Simulation summary

pre-perovskite lead titanate, +2.25% (001) biaxial strain by PBE+U -> volume per atom 16.1 Å³/atom; vs measured: unstrained PbTiO3 (I4/m): volume = 14.65 Å³/atom (293 K, diffraction)